According to DD-r2SCANH with spin-orbit coupling, Rb(ClO4)He (F-43m) has a theoretical band-gap energy of 11.60 eV.
At the r2SCAN+rVV10 level, BaTiO3 (C2221) shows a V/N of 13.5 A^3/atom. Experiment gives BaTiO3 (R3m) a volume of 12.83 Å³/atom (diffraction).
At the r2SCAN+U level, CdCrF4 (P21/c) shows a mass density of 4.72 g/cc and a formation energy ΔE_cp relative to the most competing phases of 86 meV/atom.
According to r2SCAN+U, AgNi(HF2)F4 (P-1) has a mass density of 4.23 g/cc and a formation energy ΔE_cp relative to the most competing phases of -4 meV/atom.